Relaxed structures from a DFT study of Na on Mo's site in MoS2 (R3m)

They can include metastable forms and reference structures, such as a clean host or a free molecule. Learned potentials proposed many of the starting structures, and made any amorphous part.

A periodic cell (Mo31NaS64, atomic moments summing to 0.8 μB), relaxed in r2SCAN+rVV10:
96
Lattice="-12.7017 0 0 -6.3508 -11 0 -6.3508 -3.6667 12.3898" pbc="T T T"
Na -6.35 -10.963 0.047
Mo -14.297 -8.251 -0.001
Mo -11.105 -8.25 -0.001
Mo -7.912 -8.14 0.001
Mo -4.791 -8.142 0
Mo -12.701 -5.491 0
Mo -11.063 -2.763 0.004
Mo -1.638 -2.762 0.004
Mo -9.484 -0.067 -0.001
Mo -3.219 -0.066 -0.001
S -15.918 -9.17 1.529
S -9.485 -9.17 1.53
S -12.702 -3.646 1.544
S -12.701 -9.15 1.557
S -6.352 -8.92 1.619
S -14.285 -6.418 1.555
S -11.118 -6.418 1.556
S -7.952 -6.341 1.561
S -4.751 -6.341 1.559
S -9.5 -3.68 1.559
S -3.202 -3.679 1.558
S -6.351 -3.648 1.571
S -10.95 -0.992 1.61
S -1.753 -0.992 1.61
S -7.892 -0.921 1.559
S -4.81 -0.92 1.559
S -19.053 -10.987 4.639
S -15.875 -10.988 4.642
S -12.702 -10.987 4.642
S -9.529 -10.988 4.643
S -17.464 -8.234 4.643
S -14.292 -8.238 4.642
S -11.112 -8.238 4.642
S -7.94 -8.234 4.644
S -15.878 -5.487 4.644
S -12.702 -5.486 4.642
S -9.527 -5.487 4.645
S -6.351 -5.488 4.647
S -14.291 -2.739 4.643
S -11.113 -2.739 4.643
S -7.939 -2.737 4.646
S -4.763 -2.737 4.646
Mo -19.053 -12.821 6.195
Mo -15.878 -12.821 6.198
Mo -12.702 -12.82 6.199
Mo -9.526 -12.821 6.198
Mo -17.464 -10.07 6.194
Mo -14.29 -10.071 6.196
Mo -11.114 -10.071 6.196
Mo -7.94 -10.07 6.195
Mo -15.877 -7.32 6.198
Mo -12.702 -7.321 6.194
Mo -9.527 -7.32 6.199
Mo -6.351 -7.321 6.199
Mo -14.29 -4.571 6.197
Mo -11.114 -4.57 6.198
Mo -7.94 -4.57 6.2
Mo -4.763 -4.571 6.2
S -19.053 -10.987 7.747
S -12.702 -10.984 7.75
S -14.289 -8.237 7.748
S -11.116 -8.237 7.749
S -12.702 -5.488 7.749
S -15.878 -10.987 7.752
S -9.527 -10.987 7.752
S -17.465 -8.238 7.752
S -7.939 -8.238 7.753
S -15.876 -5.487 7.752
S -9.528 -5.487 7.753
S -6.351 -5.488 7.755
S -14.29 -2.737 7.753
S -11.115 -2.737 7.753
S -7.939 -2.737 7.755
S -4.764 -2.737 7.754
S -19.052 -12.814 10.829
S -12.703 -12.618 10.796
S -20.634 -10.084 10.832
S -17.471 -10.085 10.832
S -14.3 -10.012 10.826
S -11.104 -10.012 10.828
S -15.856 -7.342 10.83
S -12.702 -7.315 10.814
S -9.548 -7.341 10.831
S -17.33 -4.642 10.807
S -14.248 -4.587 10.827
S -11.156 -4.587 10.827
S -8.075 -4.641 10.808
S -22.27 -12.836 10.86
S -15.834 -12.836 10.859
S -19.053 -7.309 10.851
Mo -19.053 -14.646 12.386
Mo -15.885 -9.152 12.387
Mo -9.517 -9.152 12.387
Mo -12.702 -9.118 12.388
Mo -14.265 -6.416 12.387
Mo -11.139 -6.416 12.387

A periodic cell (Mo15NaS32, charge +1), relaxed in HSE06:
48
Lattice="6.3508 -3.6667 -6.1949 0 7.3333 -6.1949 6.3508 3.6667 6.1949" pbc="T T T"
Na 6.356 3.67 -12.36
S 6.354 -1.623 -7.769
S 6.353 3.668 -7.76
S 1.772 6.324 -7.772
S 10.938 6.327 -7.774
S 4.821 6.399 -7.755
S 7.885 6.399 -7.756
S 4.753 0.975 -7.738
S 7.954 0.974 -7.739
S 3.216 3.637 -7.739
S 9.493 3.638 -7.74
Mo 4.791 -0.824 -6.197
Mo 7.918 -0.824 -6.197
Mo 6.354 1.871 -6.2
Mo 1.681 4.568 -6.195
Mo 4.799 4.574 -6.201
Mo 7.91 4.574 -6.202
Mo 11.028 4.568 -6.197
Mo 3.261 7.264 -6.201
Mo 9.448 7.264 -6.206
S 4.752 0.978 -4.657
S 7.958 0.979 -4.658
S 3.222 3.634 -4.656
S 9.486 3.634 -4.658
S 6.354 -1.612 -4.617
S 6.355 3.672 -4.645
S 1.796 6.31 -4.607
S 10.913 6.308 -4.609
S 4.826 6.397 -4.644
S 7.885 6.398 -4.646
S 3.149 1.82 -1.518
S 6.354 1.841 -1.546
S 9.558 1.822 -1.52
S 4.779 4.577 -1.545
S 7.929 4.578 -1.544
S 6.355 7.369 -1.518
Mo 6.354 0.009 -0.005
Mo 4.764 2.746 -0.004
Mo 7.945 2.747 -0.004
Mo 3.193 5.498 -0.006
Mo 6.354 5.509 -0.002
Mo 9.516 5.498 -0.004
S 3.151 1.818 1.51
S 6.355 1.839 1.539
S 9.558 1.816 1.508
S 4.779 4.576 1.54
S 7.929 4.576 1.54
S 6.354 7.369 1.513

A periodic cell (Mo15NaS32, net moment 1 μB), relaxed in HSE06:
48
Lattice="6.3508 -3.6667 -6.1949 0 7.3333 -6.1949 6.3508 3.6667 6.1949" pbc="T T T"
Na 6.358 3.684 -12.357
S 6.359 -1.607 -7.776
S 4.76 0.984 -7.755
S 7.959 0.983 -7.755
S 3.208 3.642 -7.755
S 6.359 3.67 -7.776
S 1.753 6.335 -7.772
S 10.965 6.335 -7.774
S 4.82 6.395 -7.763
S 7.897 6.395 -7.763
Mo 4.799 -0.806 -6.208
Mo 7.924 -0.807 -6.209
Mo 6.36 1.876 -6.215
Mo 1.649 4.542 -6.207
Mo 11.071 4.54 -6.209
Mo 4.801 4.57 -6.217
Mo 7.918 4.57 -6.217
Mo 3.244 7.238 -6.212
Mo 9.474 7.235 -6.214
S 4.758 0.992 -4.668
S 7.962 0.991 -4.669
S 3.218 3.639 -4.669
S 9.502 3.638 -4.671
S 6.36 3.673 -4.66
S 4.827 6.391 -4.664
S 7.892 6.39 -4.664
S 6.36 -1.582 -4.624
S 1.782 6.315 -4.624
S 10.934 6.313 -4.624
S 6.36 1.832 -1.56
S 4.78 4.562 -1.555
S 7.941 4.562 -1.554
S 3.159 7.309 -1.56
S 3.14 1.815 -1.522
S 9.581 1.814 -1.521
S 6.359 7.334 -1.539
Mo 6.359 0.007 -0.019
Mo 4.771 2.733 -0.015
Mo 7.95 2.733 -0.015
Mo 3.196 5.501 -0.02
Mo 6.361 5.486 -0.015
Mo 9.524 5.501 -0.018
S 3.142 1.814 1.492
S 6.361 1.83 1.529
S 9.58 1.811 1.49
S 4.778 4.562 1.524
S 7.943 4.562 1.525
S 6.359 7.333 1.508

A periodic cell (Mo15NaS32, charge -1, net moment 2 μB), relaxed in HSE06:
48
Lattice="6.3508 -3.6667 -6.1949 0 7.3333 -6.1949 6.3508 3.6667 6.1949" pbc="T T T"
Na 6.355 3.663 -12.366
S 6.354 -1.623 -7.754
S 6.354 3.67 -7.763
S 1.766 6.317 -7.761
S 10.944 6.319 -7.763
S 4.76 0.978 -7.746
S 7.948 0.978 -7.746
S 3.221 3.637 -7.746
S 9.487 3.637 -7.747
S 4.817 6.4 -7.747
S 7.891 6.401 -7.748
Mo 4.788 -0.814 -6.197
Mo 7.921 -0.814 -6.197
Mo 3.178 1.836 -6.2
Mo 6.354 1.874 -6.202
Mo 1.683 4.551 -6.197
Mo 4.8 4.57 -6.203
Mo 7.91 4.57 -6.204
Mo 11.026 4.552 -6.199
Mo 3.256 7.266 -6.198
Mo 9.454 7.266 -6.201
S 4.759 0.984 -4.651
S 7.95 0.984 -4.651
S 3.228 3.635 -4.652
S 9.481 3.635 -4.653
S 4.822 6.396 -4.652
S 7.889 6.397 -4.653
S 6.354 -1.61 -4.63
S 6.355 3.673 -4.646
S 1.785 6.307 -4.619
S 10.924 6.306 -4.62
S 3.142 1.819 -1.512
S 6.353 1.84 -1.539
S 9.564 1.82 -1.513
S 4.773 4.579 -1.538
S 7.935 4.58 -1.538
S 6.355 7.369 -1.514
Mo 6.354 0.006 -0.005
Mo 4.761 2.747 -0.001
Mo 7.947 2.747 -0.002
Mo 3.179 5.503 -0.005
Mo 6.354 5.504 -0.001
S 3.143 1.817 1.507
S 6.354 1.838 1.535
S 9.566 1.817 1.505
S 4.772 4.58 1.536
S 7.936 4.58 1.536
S 6.354 7.372 1.507

A periodic cell (Mo15NaS32, charge -2, net moment 1 μB), relaxed in HSE06:
48
Lattice="6.3508 -3.6667 -6.1949 0 7.3333 -6.1949 6.3508 3.6667 6.1949" pbc="T T T"
S 6.353 -1.605 -7.766
S 6.353 3.673 -7.763
S 1.746 6.33 -7.758
S 10.96 6.328 -7.76
S 4.761 0.984 -7.747
S 7.948 0.982 -7.747
S 3.206 3.645 -7.741
S 9.501 3.644 -7.741
S 4.812 6.399 -7.745
S 7.893 6.397 -7.746
Na 6.352 -3.646 -6.176
Mo 4.79 -0.804 -6.197
Mo 7.924 -0.807 -6.197
Mo 3.182 1.839 -6.201
Mo 6.355 1.878 -6.204
Mo 1.649 4.546 -6.198
Mo 11.059 4.545 -6.199
Mo 4.798 4.57 -6.204
Mo 7.911 4.57 -6.204
Mo 9.462 7.249 -6.198
Mo 3.244 7.252 -6.196
S 4.761 0.991 -4.651
S 7.949 0.989 -4.652
S 3.213 3.643 -4.659
S 9.496 3.642 -4.659
S 4.817 6.393 -4.652
S 7.89 6.391 -4.651
S 6.354 -1.59 -4.618
S 6.354 3.674 -4.649
S 1.759 6.321 -4.624
S 10.946 6.317 -4.623
S 3.136 1.816 -1.506
S 6.355 1.835 -1.539
S 9.575 1.816 -1.506
S 4.77 4.571 -1.536
S 7.939 4.571 -1.536
S 6.353 7.345 -1.52
Mo 6.355 0.003 -0.004
Mo 4.763 2.738 0
Mo 7.948 2.738 0
Mo 3.177 5.506 -0.006
Mo 6.355 5.495 -0.001
S 3.135 1.815 1.503
S 6.356 1.834 1.539
S 9.577 1.814 1.501
S 4.769 4.572 1.535
S 7.942 4.572 1.535
S 6.353 7.347 1.511

A periodic cell (Mo15NaS32, charge -3), relaxed in HSE06:
48
Lattice="6.3508 -3.6667 -6.1949 0 7.3333 -6.1949 6.3508 3.6667 6.1949" pbc="T T T"
Na 6.356 3.667 -12.377
S 4.765 0.979 -7.752
S 7.943 0.979 -7.751
S 6.354 3.672 -7.765
S 6.354 -1.621 -7.742
S 3.22 3.64 -7.747
S 9.488 3.64 -7.747
S 1.756 6.314 -7.746
S 10.954 6.315 -7.749
S 4.812 6.402 -7.741
S 7.896 6.402 -7.741
Mo 4.78 -0.811 -6.197
Mo 7.928 -0.811 -6.196
Mo 3.193 1.841 -6.2
Mo 9.516 1.841 -6.2
Mo 6.354 1.875 -6.203
Mo 1.671 4.538 -6.198
Mo 11.038 4.54 -6.199
Mo 4.8 4.567 -6.204
Mo 7.909 4.568 -6.205
Mo 3.251 7.275 -6.196
Mo 9.459 7.276 -6.198
S 3.228 3.638 -4.653
S 9.482 3.639 -4.653
S 4.817 6.397 -4.657
S 7.894 6.398 -4.658
S 6.354 -1.611 -4.643
S 4.766 0.985 -4.646
S 7.943 0.985 -4.646
S 6.355 3.675 -4.647
S 1.767 6.309 -4.637
S 10.942 6.31 -4.638
S 3.142 1.815 -1.508
S 6.353 1.839 -1.531
S 9.564 1.816 -1.51
S 4.766 4.582 -1.532
S 7.941 4.582 -1.532
S 6.354 7.361 -1.514
Mo 6.354 -0.002 -0.004
Mo 4.756 2.745 0
Mo 7.951 2.745 0
Mo 6.354 5.502 0
S 3.141 1.813 1.507
S 6.354 1.837 1.531
S 9.566 1.813 1.505
S 4.765 4.582 1.533
S 7.944 4.582 1.533
S 6.354 7.366 1.506

A periodic cell (Mo15NaS32, charge -4, net moment 1 μB), relaxed in HSE06:
48
Lattice="6.3508 -3.6667 -6.1949 0 7.3333 -6.1949 6.3508 3.6667 6.1949" pbc="T T T"
Na 6.356 3.667 -12.37
S 6.354 -1.645 -7.752
S 4.769 0.97 -7.752
S 7.939 0.97 -7.752
S 6.354 3.671 -7.762
S 1.738 6.328 -7.753
S 10.972 6.329 -7.754
S 3.218 3.648 -7.749
S 9.491 3.649 -7.749
S 4.805 6.401 -7.741
S 7.905 6.401 -7.741
Mo 4.768 -0.816 -6.197
Mo 7.939 -0.816 -6.197
Mo 3.201 1.847 -6.202
Mo 9.508 1.847 -6.202
Mo 6.354 1.869 -6.205
Mo 1.666 4.528 -6.197
Mo 11.043 4.53 -6.197
Mo 4.797 4.569 -6.204
Mo 7.913 4.569 -6.204
Mo 3.255 7.289 -6.195
Mo 6.355 7.322 -6.199
Mo 9.456 7.29 -6.196
S 3.225 3.643 -4.651
S 9.485 3.644 -4.651
S 6.355 3.672 -4.651
S 4.811 6.396 -4.656
S 7.9 6.396 -4.656
S 6.354 -1.629 -4.63
S 4.769 0.977 -4.648
S 7.939 0.977 -4.649
S 1.754 6.318 -4.625
S 10.956 6.319 -4.626
S 3.147 1.816 -1.51
S 6.353 1.835 -1.528
S 9.56 1.817 -1.511
S 4.763 4.585 -1.531
S 7.945 4.586 -1.531
S 6.354 7.362 -1.513
Mo 4.756 2.746 -0.001
Mo 7.951 2.747 -0.001
Mo 6.354 5.504 -0.001
S 3.145 1.816 1.505
S 6.354 1.834 1.527
S 9.562 1.816 1.504
S 4.76 4.586 1.529
S 7.948 4.586 1.529
S 6.354 7.365 1.504

A periodic cell (Mo15NaS32, charge -3, net moment 2 μB), relaxed in HSE06:
48
Lattice="6.3508 -3.6667 -6.1949 0 7.3333 -6.1949 6.3508 3.6667 6.1949" pbc="T T T"
S 6.35 -1.631 -7.773
S 6.352 3.676 -7.76
S 1.727 6.343 -7.756
S 10.972 6.342 -7.765
S 4.765 0.983 -7.749
S 7.945 0.978 -7.749
S 3.2 3.655 -7.746
S 9.508 3.654 -7.744
S 4.804 6.402 -7.742
S 7.898 6.397 -7.746
Na 6.347 -3.647 -6.169
Mo 4.787 -0.798 -6.197
Mo 7.932 -0.808 -6.198
Mo 9.525 1.847 -6.203
Mo 3.187 1.851 -6.202
Mo 6.356 1.877 -6.205
Mo 1.633 4.529 -6.197
Mo 4.79 4.574 -6.204
Mo 7.916 4.573 -6.204
Mo 9.462 7.249 -6.197
Mo 3.236 7.261 -6.196
S 4.765 0.991 -4.652
S 7.947 0.985 -4.653
S 3.207 3.65 -4.655
S 9.502 3.648 -4.657
S 6.353 3.677 -4.653
S 4.81 6.396 -4.656
S 7.893 6.391 -4.651
S 6.352 -1.608 -4.607
S 1.745 6.329 -4.62
S 10.954 6.326 -4.612
S 3.141 1.813 -1.506
S 6.357 1.835 -1.536
S 9.575 1.808 -1.501
S 4.768 4.574 -1.536
S 7.946 4.573 -1.535
S 6.353 7.337 -1.525
Mo 6.355 -0.002 -0.005
Mo 4.762 2.74 -0.001
Mo 7.953 2.74 -0.001
Mo 6.358 5.49 -0.002
Mo 4.729 8.191 -0.002
S 3.139 1.812 1.5
S 6.357 1.835 1.535
S 9.578 1.807 1.496
S 4.765 4.574 1.532
S 7.949 4.574 1.531
S 6.354 7.338 1.515

A periodic cell (Mo15NaS32, charge -1), relaxed in HSE06 with forces of up to 0.12 eV/Å left:
48
Lattice="6.3508 -3.6667 -6.1949 0 7.3333 -6.1949 6.3508 3.6667 6.1949" pbc="T T T"
S 6.342 -1.595 -7.782
S 4.759 1.001 -7.759
S 7.956 0.975 -7.754
S 6.345 3.672 -7.776
S 1.71 6.344 -7.759
S 10.932 6.328 -7.78
S 4.795 6.406 -7.753
S 7.872 6.383 -7.767
Mo 4.816 -0.785 -6.212
Mo 7.946 -0.825 -6.211
Mo 6.355 1.879 -6.216
Mo 1.62 4.552 -6.212
Mo 4.784 4.57 -6.217
Mo 7.902 4.566 -6.217
Mo 9.452 7.2 -6.213
Mo 3.205 7.261 -6.21
S 4.758 1.006 -4.666
S 7.958 0.98 -4.671
S 3.198 3.65 -4.67
S 9.503 3.64 -4.678
S 6.345 3.674 -4.66
S 1.72 6.336 -4.654
S 4.799 6.401 -4.672
S 7.869 6.378 -4.659
S 6.344 -1.58 -4.63
S 10.917 6.314 -4.631
S 6.369 1.83 -1.559
S 4.78 4.561 -1.553
S 7.949 4.558 -1.554
S 3.157 7.308 -1.554
S 9.543 7.317 -1.561
S 3.149 1.829 -1.528
S 9.596 1.796 -1.508
S 6.347 7.318 -1.548
Mo 6.352 0.008 -0.018
Na 12.666 0.029 0.006
Mo 4.779 2.729 -0.015
Mo 7.956 2.73 -0.014
Mo 3.189 5.5 -0.019
Mo 6.367 5.479 -0.016
Mo 9.523 5.511 -0.019
Mo 4.745 8.187 -0.017
S 3.149 1.829 1.497
S 6.369 1.83 1.53
S 9.597 1.795 1.478
S 4.78 4.561 1.522
S 7.95 4.56 1.525
S 6.347 7.32 1.509

A periodic cell (Mo15NaS32, charge -1), relaxed in HSE06 with forces of up to 0.13 eV/Å left:
48
Lattice="6.3508 -3.6667 -6.1949 0 7.3333 -6.1949 6.3508 3.6667 6.1949" pbc="T T T"
S 6.349 -1.614 -7.777
S 4.757 0.987 -7.757
S 7.95 0.97 -7.757
S 3.205 3.644 -7.756
S 9.487 3.631 -7.759
S 6.345 3.67 -7.774
S 1.741 6.322 -7.786
S 10.924 6.315 -7.777
S 4.797 6.405 -7.755
S 7.873 6.387 -7.766
Mo 4.813 -0.804 -6.211
Mo 7.943 -0.826 -6.21
Mo 6.353 1.874 -6.215
Mo 11.036 4.534 -6.211
Mo 1.66 4.559 -6.212
Mo 4.786 4.57 -6.217
Mo 7.902 4.566 -6.216
Mo 9.444 7.229 -6.215
Mo 3.232 7.288 -6.212
S 4.756 0.991 -4.667
S 7.951 0.975 -4.667
S 3.212 3.643 -4.67
S 9.483 3.629 -4.666
S 6.345 3.672 -4.662
S 4.801 6.401 -4.671
S 7.872 6.384 -4.66
S 6.349 -1.602 -4.636
S 1.754 6.315 -4.629
S 10.908 6.303 -4.633
S 6.364 1.835 -1.553
S 4.776 4.574 -1.552
S 7.939 4.568 -1.552
S 3.157 1.827 -1.531
S 9.583 1.804 -1.519
S 6.355 7.352 -1.533
Mo 6.351 0 -0.018
Na 12.69 0.003 0.004
Mo 4.772 2.744 -0.015
Mo 7.956 2.737 -0.014
Mo 3.18 5.498 -0.019
Mo 6.359 5.495 -0.015
Mo 9.525 5.506 -0.018
S 3.156 1.825 1.498
S 6.364 1.833 1.524
S 9.586 1.799 1.484
S 4.776 4.575 1.523
S 7.941 4.568 1.524
S 6.356 7.355 1.498

A periodic cell (Mo15NaS32, charge -2, net moment 3 μB), relaxed in HSE06:
48
Lattice="6.3508 -3.6667 -6.1949 0 7.3333 -6.1949 6.3508 3.6667 6.1949" pbc="T T T"
Na 6.355 3.666 -12.362
S 6.354 -1.651 -7.769
S 6.354 3.669 -7.76
S 1.744 6.332 -7.768
S 10.966 6.333 -7.768
S 4.764 0.968 -7.747
S 7.944 0.968 -7.747
S 3.219 3.644 -7.748
S 9.489 3.645 -7.748
S 4.809 6.399 -7.747
S 7.9 6.399 -7.747
Mo 4.777 -0.824 -6.198
Mo 7.932 -0.823 -6.198
Mo 3.183 1.838 -6.202
Mo 6.354 1.868 -6.204
Mo 1.68 4.549 -6.196
Mo 11.028 4.549 -6.197
Mo 4.797 4.57 -6.203
Mo 7.912 4.57 -6.203
Mo 3.258 7.281 -6.197
Mo 9.452 7.281 -6.198
S 4.763 0.973 -4.654
S 7.945 0.974 -4.654
S 3.226 3.639 -4.651
S 9.483 3.639 -4.652
S 4.814 6.395 -4.65
S 7.895 6.395 -4.65
S 6.355 -1.633 -4.616
S 6.355 3.669 -4.649
S 1.766 6.317 -4.607
S 10.943 6.317 -4.607
S 3.148 1.822 -1.513
S 6.354 1.835 -1.537
S 9.559 1.822 -1.513
S 4.771 4.583 -1.538
S 7.937 4.583 -1.538
S 6.354 7.372 -1.512
Mo 6.355 -0.001 -0.005
Mo 4.764 2.75 -0.003
Mo 7.945 2.75 -0.002
Mo 3.175 5.505 -0.008
Mo 6.354 5.506 -0.002
S 3.147 1.822 1.505
S 6.354 1.835 1.533
S 9.562 1.822 1.505
S 4.769 4.584 1.533
S 7.939 4.584 1.534
S 6.354 7.374 1.504

A periodic cell (Mo15NaS32, charge +1), relaxed in DD-RSH-CAM:
48
Lattice="6.3508 -3.6667 -6.1949 0 7.3333 -6.1949 6.3508 3.6667 6.1949" pbc="T T T"
Na 6.356 3.67 -12.359
S 6.354 -1.625 -7.77
S 6.353 3.668 -7.758
S 1.77 6.325 -7.773
S 10.94 6.329 -7.775
S 4.819 6.4 -7.754
S 7.887 6.4 -7.755
S 4.752 0.973 -7.736
S 7.955 0.972 -7.737
S 3.212 3.638 -7.736
S 9.496 3.639 -7.738
Mo 4.789 -0.831 -6.196
Mo 7.92 -0.831 -6.196
Mo 6.354 1.869 -6.2
Mo 1.673 4.571 -6.195
Mo 4.797 4.575 -6.201
Mo 7.912 4.575 -6.202
Mo 11.036 4.571 -6.197
Mo 3.258 7.269 -6.201
Mo 9.451 7.269 -6.206
S 4.75 0.976 -4.659
S 7.959 0.977 -4.66
S 3.219 3.635 -4.659
S 9.489 3.635 -4.661
S 6.354 -1.614 -4.616
S 6.355 3.672 -4.647
S 1.795 6.311 -4.605
S 10.914 6.309 -4.607
S 4.824 6.399 -4.645
S 7.887 6.399 -4.647
S 3.151 1.821 -1.521
S 6.354 1.84 -1.546
S 9.556 1.823 -1.522
S 4.78 4.576 -1.546
S 7.928 4.577 -1.545
S 6.355 7.365 -1.521
Mo 6.354 0.009 -0.005
Mo 4.764 2.746 -0.004
Mo 7.945 2.746 -0.004
Mo 3.195 5.498 -0.006
Mo 6.354 5.509 -0.003
Mo 9.514 5.498 -0.004
S 3.154 1.82 1.513
S 6.355 1.839 1.538
S 9.555 1.818 1.511
S 4.78 4.576 1.54
S 7.928 4.575 1.54
S 6.353 7.365 1.516

A periodic cell (Mo15NaS32, net moment 1 μB), relaxed in DD-RSH-CAM:
48
Lattice="6.3508 -3.6667 -6.1949 0 7.3333 -6.1949 6.3508 3.6667 6.1949" pbc="T T T"
Na 6.358 3.684 -12.357
S 6.359 -1.608 -7.777
S 4.759 0.982 -7.753
S 7.96 0.981 -7.753
S 3.207 3.643 -7.753
S 6.358 3.669 -7.774
S 1.752 6.335 -7.773
S 10.966 6.336 -7.776
S 4.819 6.396 -7.762
S 7.898 6.396 -7.763
Mo 4.798 -0.812 -6.208
Mo 7.925 -0.813 -6.209
Mo 6.36 1.874 -6.215
Mo 1.647 4.545 -6.207
Mo 11.074 4.543 -6.209
Mo 4.8 4.571 -6.217
Mo 7.919 4.571 -6.218
Mo 3.242 7.243 -6.212
Mo 9.476 7.24 -6.214
S 4.758 0.99 -4.669
S 7.963 0.989 -4.671
S 3.217 3.639 -4.671
S 9.503 3.639 -4.673
S 6.36 3.673 -4.661
S 4.826 6.392 -4.664
S 7.893 6.391 -4.665
S 6.36 -1.583 -4.622
S 1.781 6.316 -4.622
S 10.935 6.314 -4.622
S 6.36 1.832 -1.56
S 4.78 4.562 -1.555
S 7.941 4.562 -1.555
S 3.161 7.309 -1.559
S 3.142 1.816 -1.524
S 9.578 1.815 -1.523
S 6.359 7.333 -1.54
Mo 6.359 0.007 -0.019
Mo 4.772 2.733 -0.015
Mo 7.95 2.733 -0.015
Mo 3.197 5.5 -0.02
Mo 6.361 5.487 -0.015
Mo 9.524 5.501 -0.018
S 3.144 1.816 1.494
S 6.361 1.83 1.529
S 9.577 1.813 1.492
S 4.779 4.562 1.524
S 7.942 4.562 1.525
S 6.359 7.332 1.508

A periodic cell (Mo15NaS32, charge -1, net moment 2 μB), relaxed in DD-RSH-CAM:
48
Lattice="6.3508 -3.6667 -6.1949 0 7.3333 -6.1949 6.3508 3.6667 6.1949" pbc="T T T"
Na 6.355 3.663 -12.366
S 6.354 -1.624 -7.755
S 6.354 3.67 -7.761
S 1.765 6.318 -7.762
S 10.945 6.32 -7.764
S 4.759 0.977 -7.745
S 7.948 0.976 -7.745
S 3.219 3.637 -7.745
S 9.489 3.638 -7.746
S 4.816 6.401 -7.747
S 7.892 6.402 -7.747
Mo 4.787 -0.818 -6.197
Mo 7.922 -0.818 -6.196
Mo 3.178 1.835 -6.2
Mo 6.354 1.872 -6.202
Mo 1.68 4.554 -6.197
Mo 4.799 4.571 -6.203
Mo 7.911 4.571 -6.204
Mo 11.029 4.554 -6.199
Mo 3.254 7.269 -6.198
Mo 9.456 7.269 -6.201
S 4.759 0.982 -4.652
S 7.95 0.982 -4.653
S 3.227 3.635 -4.653
S 9.483 3.636 -4.655
S 4.821 6.397 -4.652
S 7.89 6.398 -4.653
S 6.354 -1.612 -4.629
S 6.355 3.673 -4.648
S 1.784 6.307 -4.617
S 10.925 6.307 -4.618
S 3.144 1.82 -1.513
S 6.353 1.84 -1.539
S 9.563 1.821 -1.514
S 4.774 4.579 -1.538
S 7.934 4.58 -1.538
S 6.355 7.368 -1.515
Mo 6.354 0.007 -0.005
Mo 4.761 2.747 -0.001
Mo 7.947 2.747 -0.002
Mo 3.18 5.502 -0.006
Mo 6.354 5.505 -0.001
S 3.144 1.819 1.508
S 6.354 1.838 1.535
S 9.564 1.818 1.507
S 4.772 4.58 1.535
S 7.936 4.58 1.536
S 6.354 7.371 1.507

A periodic cell (Mo15NaS32, charge -2, net moment 1 μB), relaxed in DD-RSH-CAM:
48
Lattice="6.3508 -3.6667 -6.1949 0 7.3333 -6.1949 6.3508 3.6667 6.1949" pbc="T T T"
S 6.353 -1.606 -7.767
S 6.353 3.672 -7.762
S 1.744 6.331 -7.76
S 10.961 6.329 -7.762
S 4.761 0.984 -7.746
S 7.949 0.981 -7.746
S 3.205 3.646 -7.74
S 9.502 3.645 -7.74
S 4.812 6.4 -7.744
S 7.894 6.398 -7.746
Na 6.352 -3.646 -6.176
Mo 4.791 -0.806 -6.197
Mo 7.923 -0.809 -6.197
Mo 3.182 1.839 -6.201
Mo 6.355 1.876 -6.204
Mo 1.648 4.548 -6.198
Mo 11.06 4.547 -6.199
Mo 4.798 4.571 -6.204
Mo 7.911 4.57 -6.204
Mo 3.242 7.253 -6.196
Mo 9.464 7.25 -6.197
S 4.761 0.99 -4.652
S 7.949 0.988 -4.653
S 3.213 3.643 -4.66
S 9.496 3.642 -4.66
S 6.354 3.674 -4.65
S 4.816 6.394 -4.653
S 7.891 6.392 -4.652
S 6.354 -1.592 -4.617
S 1.757 6.321 -4.622
S 10.947 6.318 -4.621
S 3.136 1.816 -1.507
S 6.355 1.835 -1.539
S 9.575 1.816 -1.506
S 4.771 4.57 -1.536
S 7.939 4.571 -1.536
S 6.353 7.345 -1.52
Mo 6.355 0.002 -0.004
Mo 4.763 2.738 0
Mo 7.948 2.738 0
Mo 3.178 5.506 -0.006
Mo 6.355 5.495 -0.001
S 3.135 1.815 1.503
S 6.356 1.833 1.539
S 9.577 1.814 1.501
S 4.769 4.571 1.534
S 7.941 4.572 1.535
S 6.353 7.347 1.511

A periodic cell (Mo15NaS32, charge -3), relaxed in DD-RSH-CAM:
48
Lattice="6.3508 -3.6667 -6.1949 0 7.3333 -6.1949 6.3508 3.6667 6.1949" pbc="T T T"
Na 6.356 3.667 -12.377
S 4.765 0.978 -7.751
S 7.943 0.978 -7.751
S 6.354 3.672 -7.764
S 10.955 6.316 -7.75
S 6.354 -1.622 -7.743
S 3.219 3.64 -7.746
S 9.489 3.641 -7.746
S 1.755 6.315 -7.747
S 4.812 6.403 -7.74
S 7.897 6.403 -7.741
Mo 4.781 -0.813 -6.197
Mo 7.928 -0.813 -6.196
Mo 3.194 1.841 -6.2
Mo 9.515 1.841 -6.2
Mo 6.355 1.875 -6.203
Mo 1.671 4.54 -6.198
Mo 11.038 4.542 -6.199
Mo 4.8 4.568 -6.204
Mo 7.909 4.568 -6.205
Mo 3.25 7.276 -6.195
Mo 9.46 7.277 -6.198
S 3.227 3.638 -4.654
S 9.483 3.64 -4.655
S 4.816 6.397 -4.658
S 7.895 6.398 -4.658
S 6.354 -1.612 -4.641
S 4.766 0.984 -4.647
S 7.942 0.984 -4.647
S 6.355 3.675 -4.648
S 1.767 6.309 -4.636
S 10.943 6.311 -4.637
S 3.142 1.815 -1.509
S 6.353 1.839 -1.531
S 9.565 1.816 -1.51
S 4.766 4.582 -1.532
S 7.941 4.582 -1.532
S 6.354 7.362 -1.514
Mo 6.355 -0.002 -0.004
Mo 4.756 2.745 0
Mo 7.952 2.745 0
Mo 6.354 5.503 0
S 3.141 1.813 1.507
S 6.354 1.837 1.53
S 9.566 1.814 1.505
S 4.765 4.582 1.533
S 7.943 4.582 1.532
S 6.354 7.367 1.505
